First-principles data

Measurements on GaSe (P63/mmc) find a volume of 24.24 Å³/atom (diffraction). beta-gallium selenide was studied in PBE+D3(BJ), where its volume equals 24.5 Å³ per atom.
Within PET-MAD-S 1.6 (machine-learned potential), Cs2AuSbCl6 (P4/mmm) is found to have a shear modulus (Hill average) of 10.01 GPa, a Young's modulus (Hill average) of 26.25 GPa, an elastic constant C11 of 62.14 GPa, an elastic constant C12 of 20.33 GPa, an elastic constant C13 of 11.40 GPa and an elastic constant C33 of 23.77 GPa.
Sc3InAlN5 (Cm) (+3.6% biaxial strain in the (100) plane) was studied in PBEsol, where its hole mass (harmonic mean over directions) equals 0.531 m_e.
F$_{4}$SrZn (Cmc2$_{1}$, No. 36) (at the lattice parameters of BaZnF$_{4}$) was studied in r2SCAN+rVV10, where its mean electron effective mass equals 0.53 electron masses.
C$_{2}$GeTi$_{4}$Zn (P$\bar{6}$m2, No. 187) was studied in PBE, where its volume equals 13.7 Å³ per atom.
Co$_{2}$RuSi$_{6}$ (P$\bar{3}$m1, No. 164) was studied in MACE-MPA-0 (machine-learned potential), where its elastic constant C44 equals 46.85 GPa, its Poisson's ratio (Hill average) equals 0.406, its longitudinal speed of sound in a polycrystal equals 6.480 km/s, its transverse speed of sound in a polycrystal equals 2.572 km/s and its elastic Debye temperature equals 362.7 K.
Ba$_{2}$O$_{6}$PbSn (Fm$\bar{3}$m, No. 225) (+1.6% (110) biaxial strain) was studied in PBEsol, where its calculated band gap equals 0.00 eV.
HfNb$_{3}$O$_{8}$ (Imm2, No. 44) was studied in PBEsol (remark: doubtful: the cell isn't fully relaxed), where its density of states within about 0.4 eV of the Fermi level equals 0.274 states/eV per atom and its energy relative to the Cmmm order equals -45.87 meV/atom.
In the lab, LiMnPO4 (olivine, Pnma) shows an ordered moment of 5.2 μB (for Mn, neutron diffraction). LiMnPO$_{4}$ (lithium manganese phosphate) (R$\bar{3}$, No. 148) was studied in PW91 (remark: not the ground state), where its largest spin moment on one atom equals 4.564 μB and its energy relative to the Pnma structure equals 82.54 meV/atom.
Within PBEsol, In$_{3}$PSb$_{2}$ (Imm2, No. 44) is found to have a bulk modulus of 49 GPa.
Within PBE, BaFSbZn (P4/nmm, No. 129) is found to have a formation energy of -1.81 eV per atom.
Experimentally, unstrained CdTe (F-43m) has a highest zone-centre phonon of 141 cm⁻¹ (Raman scattering). zinc-blende cadmium telluride (ε_[111] = -3%, uniaxial) was studied in PBE (remark: without LO-TO splitting), where its highest zone-center phonon frequency equals 135 cm⁻¹.